Computed values

C$_{19}$H$_{24}$N$_4$O$_2$ [P1] / r2SCAN+rVV10 / G-modulus: 5.6 GPa / elastic modulus (E): 14.8 GPa / Poisson's ratio: 0.32 / ρ: 1.35 g/cc / bulk modulus B: 13.0 GPa / A$_U$: 4.9
C$_{14}$H$_{18}$Ag$_2$Br$_4$N$_2$ [P2$_1$/c] / r2SCAN+rVV10 / G-modulus: 3.8 GPa / elastic modulus (E): 10.5 GPa / Poisson's ratio: 0.36 / ρ: 2.57 g/cc / bulk modulus B: 12.0 GPa / A$_U$: 2.6
Y2CoCu3Ga4 [P-4m2] / DFT-r2SCAN / G-modulus: 50.4 GPa / elastic modulus (E): 130 GPa / Poisson's ratio: 0.29 / ρ: 7.03 g/cc / bulk modulus B: 104 GPa / A$_U$: 0.23
Pd1 Rh1 Ti2 [P4/mmm] / DFT-r2SCAN / G-modulus: 63.5 GPa / elastic modulus (E): 171 GPa / Poisson's ratio: 0.35 / ρ: 8.40 g/cc / bulk modulus B: 184 GPa / A$_U$: 0.54
Ir3Ge7-type trimolybdenum heptaantimonide / DFT-r2SCAN / G-modulus: 56.5 GPa / elastic modulus (E): 146 GPa / Poisson's ratio: 0.29 / ρ: 8.51 g/cc / bulk modulus B: 116 GPa / A$_U$: 0.17 [lab value: bulk modulus = 117 GPa (300 K, resonant ultrasound spectroscopy)]
MgIn2VF6 [Fm-3m] / r2SCAN+U / G-modulus: 30.4 GPa / elastic modulus (E): 80.7 GPa / Poisson's ratio: 0.33 / ρ: 4.95 g/cc / bulk modulus B: 79.0 GPa / A$_U$: 0.49
TiTa2Rh9 [P4/mmm] / DFT-r2SCAN / G-modulus: 159 GPa / elastic modulus (E): 399 GPa / Poisson's ratio: 0.26 / ρ: 13 g/cc / bulk modulus B: 274 GPa / A$_U$: 0.35
Co2 Nb1 O9 Sr3 [C2] / r2SCAN+U / G-modulus: 73.0 GPa / elastic modulus (E): 187 GPa / Poisson's ratio: 0.28 / ρ: 5.65 g/cc / bulk modulus B: 141 GPa / A$_U$: 0.49
Mo2OsB2 [Pnnm] / DFT-r2SCAN / G-modulus: 169 GPa / elastic modulus (E): 435 GPa / Poisson's ratio: 0.29 / ρ: 12.1 g/cc / bulk modulus B: 339 GPa / A$_U$: 0.44
N2 Se2 Sn1 [C2/m] / r2SCAN+rVV10 / G-modulus: 11.2 GPa / elastic modulus (E): 27.8 GPa / Poisson's ratio: 0.24 / ρ: 4.10 g/cc / bulk modulus B: 11.1 GPa / A$_U$: 8.8
ZrIn2 [Cmmm] / DFT-r2SCAN / G-modulus: 49.5 GPa / elastic modulus (E): 125 GPa / Poisson's ratio: 0.27 / ρ: 8.01 g/cc / bulk modulus B: 90.1 GPa / A$_U$: 0.16
B6 Ru1 Tm2 [Pbam] / DFT-r2SCAN / G-modulus: 202 GPa / elastic modulus (E): 463 GPa / Poisson's ratio: 0.15 / ρ: 9.00 g/cc / bulk modulus B: 218 GPa / A$_U$: 0.04
RbZn2(BO3)Cl2 [R32] / DFT-r2SCAN / G-modulus: 14.1 GPa / elastic modulus (E): 37.3 GPa / Poisson's ratio: 0.32 / ρ: 2.94 g/cc / bulk modulus B: 27.6 GPa / A$_U$: 3.8
Zr2Ir2In [P4/mbm] / DFT-r2SCAN / G-modulus: 60.6 GPa / elastic modulus (E): 162 GPa / Poisson's ratio: 0.34 / ρ: 11.9 g/cc / bulk modulus B: 168 GPa / A$_U$: 0.27
As1 Rb1 Se2 [C2/c] / r2SCAN+rVV10 / G-modulus: 6.1 GPa / elastic modulus (E): 16.3 GPa / Poisson's ratio: 0.33 / ρ: 4.01 g/cc / bulk modulus B: 15.9 GPa / A$_U$: 0.86
In1 Zn5 [C2/m] / DFT-r2SCAN / G-modulus: 16.4 GPa / elastic modulus (E): 44.4 GPa / Poisson's ratio: 0.36 / ρ: 7.13 g/cc / bulk modulus B: 37.6 GPa / A$_U$: 10
Ca1 N5 Zr4 [Immm] / DFT-r2SCAN / G-modulus: 160 GPa / elastic modulus (E): 390 GPa / Poisson's ratio: 0.22 / ρ: 6.37 g/cc / bulk modulus B: 230 GPa / A$_U$: 0.09
TaNb2Ge6 [C222] / DFT-r2SCAN / G-modulus: 117 GPa / elastic modulus (E): 282 GPa / Poisson's ratio: 0.20 / ρ: 9.19 g/cc / bulk modulus B: 156 GPa / A$_U$: 0.10
C4 N1 Zr5 [R-3m] / DFT-r2SCAN / G-modulus: 179 GPa / elastic modulus (E): 428 GPa / Poisson's ratio: 0.20 / ρ: 6.67 g/cc / bulk modulus B: 235 GPa / A$_U$: 0.00
Fe3PdPt2 [Imma] / DFT-r2SCAN / G-modulus: 82.0 GPa / elastic modulus (E): 217 GPa / Poisson's ratio: 0.32 / ρ: 13.3 g/cc / bulk modulus B: 204 GPa / A$_U$: 0.90
Ag1 Ga4 Zn7 [P-3m1] / DFT-r2SCAN / G-modulus: 20.3 GPa / elastic modulus (E): 56.1 GPa / Poisson's ratio: 0.38 / ρ: 7.44 g/cc / bulk modulus B: 77.1 GPa / A$_U$: 3.9
Ba1 Ca1 Sr6 [C2/m] / DFT-r2SCAN / G-modulus: 4.9 GPa / elastic modulus (E): 12.9 GPa / Poisson's ratio: 0.31 / ρ: 2.61 g/cc / bulk modulus B: 11.5 GPa / A$_U$: 4.8
Co1 La1 Ru1 [Imma] / DFT-r2SCAN / G-modulus: 32.4 GPa / elastic modulus (E): 87.7 GPa / Poisson's ratio: 0.35 / ρ: 9.06 g/cc / bulk modulus B: 94.8 GPa / A$_U$: 0.33
Ge1 La1 Pt3 [P4mm] / DFT-r2SCAN / G-modulus: 54.5 GPa / elastic modulus (E): 145 GPa / Poisson's ratio: 0.33 / ρ: 13.7 g/cc / bulk modulus B: 141 GPa / A$_U$: 0.04